First-principles data

At the MACE-MPA-0 (machine-learned potential) level, Cr₂Rh₅ in #15 shows a cell volume per atom of 13.5 A^3/atom.
According to PET-OMat-S (machine-learned potential), Ti₂MoCo₃Si₃ in #38 has a cell volume per atom of 12.9 A^3/atom.
At the DFT-PBEsol level, mercury sulfide in #136 shows a cell volume per atom of 26.7 A^3/atom. When HgS (F-43m) is measured, the volume is 25.05 Å³/atom (diffraction).
According to DFT (r2SCAN), Ti₄N in #221 has a cell volume per atom of 14.4 A^3/atom.
At the DFT-PBEsol level, Ta₄Pd in #2 shows a cell volume per atom of 17.1 A^3/atom.
According to PET-MAD-S 1.6 (machine-learned potential), Nb₆GaGe in #200 has a cell volume per atom of 17.3 A^3/atom.
According to PET-MAD-S 1.6 (machine-learned potential), Li₅CaZn₅Sn in #8 has a cell volume per atom of 17.6 A^3/atom.
At the PBEsol0 level, LiAgHgBr4 in I-4 shows a cell volume per atom of 29.6 A^3/atom.
At the r²SCAN+D3(BJ) level, NbTi₂Te₆ in #12 shows a cell volume per atom of 27.7 A^3/atom.
At the DFT (r2SCAN) level, Sc₆Si₂C in #225 shows a cell volume per atom of 18.7 A^3/atom.
According to DFT (r2SCAN), Mg₄Zn₃NiO₈ in #156 has a cell volume per atom of 11.8 A^3/atom.
According to MACE-MPA-0 (machine-learned potential), Mn₃FeCoGe₃ in #182 has a cell volume per atom of 13.0 A^3/atom.
According to DFT (r2SCAN), orthorhombic calcium zirconate has a cell volume per atom of 13.0 A^3/atom. Experiment gives CaZrO3 (Pnma) a volume of 12.87 Å³/atom (diffraction).
According to hybrid DFT (HSE06), Mg₂SiGeO₆ in #12 has a cell volume per atom of 8.6 A^3/atom.
At the rMS-RPBEl level, Pb2HfNbO6 in Fm-3m shows a cell volume per atom of 13.9 A^3/atom.
According to DFT (r2SCAN), MoInO₄ in #65 has a cell volume per atom of 12.0 A^3/atom.